DFT results

| Formula | Symmetry | Method | Atomic volume [Å³ per atom] | experiment |
|---|---|---|---|---|
| Cs$_{2}$NaTiF$_{6}$ | C2/m, No. 12 | r2SCAN+U | 17.5 | Cs2NaTiF6 (P-3m1): volume 17.47 Å³/atom (diffraction) |
| Sr2NbO4 | I4/mmm | r²SCAN | 14.6 | - |
| Zn$_{2}$SiO$_{4}$ phase IV | - | r²SCAN | 11.5 | Zn2SiO4 (R-3): volume 12.42 Å³/atom (diffraction) |
| IrPS | P2$_{1}$3, No. 198 | r²SCAN | 15.2 | - |
| Mg4V2O9 | P-3c1 | r²SCAN | 9.9 | - |
| chromium jarosite (KCr$_{3}$(SO$_{4}$)$_{2}$(OH)$_{6}$) | - | r2SCAN+U | 10.0 | - |
| HfSi$_{2}$O$_{6}$ | C2/c, No. 15 | r²SCAN | 12.7 | - |
| LaI3 | Cmcm | r2SCAN+rVV10 | 39.0 | - |
| SiSeS | Ima2, No. 46 | r2SCAN+rVV10 | 26.3 | - |
| Tl$_{3}$NbSe$_{4}$ | I$\bar{4}$3m, No. 217 | r2SCAN+rVV10 | 30.3 | - |
| Y$_{2}$IrO$_{6}$ | P4$_{2}$/mnm, No. 136 | r²SCAN | 13.5 | - |
| BiRhO3 | Pnma | r²SCAN | 12.2 | - |
| CuGaGeTe$_{4}$ | I$\bar{4}$, No. 82 | r2SCAN+rVV10 | 28.9 | - |
| CaNb4O8 | Cm | r²SCAN | 12.3 | - |
| CaLaCuSe$_{2}$S | Cmcm, No. 63 | r²SCAN | 24.0 | - |
| InAsO$_{4}$·H$_{2}$O | P$\bar{1}$, No. 2 | r²SCAN | 11.0 | - |